DFT-PBEsol gives platinum silicide [No. 194] a formation energy of -0.63 eV per atom. Measurements on PtSi (Pnma) find a formation enthalpy of -120 kJ/mol (298.15 K).
DFT-PBEsol predicts that Ga3P2As [Cc] has a formation energy of -0.37 eV per atom.
PET-OMat-S (machine-learned potential) gives Zn3S2Se [P63mc] a formation energy of -0.77 eV per atom.
DFT (r2SCAN) predicts that AlCuCo [No. 216] has a formation energy of 0.28 eV per atom.
DFT-PBE gives InScN$_2$ [No. 166] a formation energy of -0.96 eV per atom.
PET-OMat-S (machine-learned potential) predicts that Pt$_9$Re [No. 187] has a formation energy of 0.00 eV per atom.
DFT (r2SCAN) gives Zr$_2$SrBaO$_6$ [No. 123] (remark: doubtful: it includes the strain energy of another functional's geometry) a formation energy of -3.62 eV per atom.
DFT-PBE gives TiTaGe2Si2 [C2] a formation energy of -0.39 eV per atom.
PET-OMat-S (machine-learned potential) predicts that Al$_8$BGe$_5$ [No. 166] has a formation energy of 0.20 eV per atom.
DFT (LDA) predicts that Co$_6$FeMn [No. 123] (remark: doubtful: it includes the strain energy of another functional's geometry) has a formation energy of 0.03 eV per atom.
DFT-PBE predicts that NbCuO$_2$S [No. 9] has a formation energy of -1.43 eV per atom.
DFT (r2SCAN) gives GaScYN$_3$ [No. 44] (remark: doubtful: it includes the strain energy of another functional's geometry) a formation energy of -1.35 eV per atom.